Calculated properties

InTe in P6̄m2 / revPBE+D3 (remark: doubtful: the gap is so narrow that the bands may be crossed or inverted) / calculated minimum vertical band gap: 0.115 eV; vs lab value: InTe (I4/mcm): band gap = 0.22 eV (polycrystal, optical absorption)
In5Sc3N8 in Cmm2, -0.75% biaxial strain in the (010) plane / CHGNet 0.3.0+D3(BJ) (machine-learned potential) / energy relative to the unstrained structure: 0.640 meV per atom / ⟨σ∥⟩ (tension positive): -0.832 GPa
HfSeTe, sheet / HSE06 hybrid DFT / calculated minimum vertical band gap: 1.207 eV
GeSi₂O₆ in C2 / AM05 / electron band mass: 0.53 m_e
InGaAsSb in Pm / SevenNet-0 (machine-learned potential) / formation enthalpy: -0.18 eV per atom
RhCo in R-3m / DFT (PBEsol) / DOS near EF (about ±0.2 eV): 1.516 states/eV per atom / avg. Fermi velocity vF: 3.552 10⁵ m/s / spin polarization near EF: -18.81 % / largest on-site spin moment: 1.778 μB
wurtzite GaP in P6₃mc / GFN1-xTB (tight binding) / C44: 32.10 GPa / Poisson's ratio from the Hill-averaged bulk and shear moduli: 0.262 / empirical-model Hv: 5.904 GPa / isotropic aggregate VP: 5.717 km/s / transverse sound velocity vt of the polycrystalline aggregate: 3.247 km/s / Debye temperature from elastic wave velocities: 380.4 K; vs lab value: GaP (F-43m): Poisson's ratio = 0.244 (isotropic average of measured elastic constants), longitudinal speed of sound = 6.32 km/s (298 K), transverse speed of sound = 3.75 km/s; GaP (cubic, F-43m): Debye temperature = 445 K (300 K); GaP (zincblende, F-43m): Knoop hardness = 964 kgf/mm²
Ag4ClI3 in Cm, at 0.5 GPa / DFT (PBEsol) / calculated Eg: 1.03 eV
CuIn₅O₈ in F4̄3m / MACE-MPA-0 (machine-learned potential) / volume: 13.9 Å³ per atom
tetragonal LiH₂N, under 4 GPa / DFT (PBEsol) / lowest optical-branch frequency at the BZ center (negative for an imaginary mode): 126.8 cm^-1 / relative permittivity εr (electronic contribution, averaged over directions): 2.967 / n∞ (orientational average): 1.722 / linear birefringence (e-ray index minus o-ray index): 0.031
Ge in P43212 / PW91 / bulk modulus B0: 52 GPa; vs lab value: bulk modulus = 76 GPa (Ge-III, st12, pressure derivative fixed at 5, compression)
TiO₂-B / DFT (PBE) / calculated minimum vertical band gap: 2.898 eV; vs lab value: TiO2 (anatase, I41/amd): smallest direct gap = 3.98 eV (experiment quoted from earlier work)
B1 RbCl, (001) in-plane biaxial strain of +3%, no out-of-plane cell relaxation / DFT (PBE) / energy relative to the unstrained structure: 6.852 meV per atom / ⟨σ∥⟩ (tension positive): 0.884 GPa
cubic HfO₂ in Fm3̄m / DFT (PBEsol) / volume: 10.6 Å³ per atom; vs lab value: volume = 11.15 Å³/atom (diffraction)
PbOS in P4/nmm, on the lattice of MoOS / DFT (PBE) / DOS near EF (about ±0.2 eV): 0.529 states/eV per atom
2H-WSe₂ / GFN1-xTB (tight binding) / electron band mass: 0.56 m_e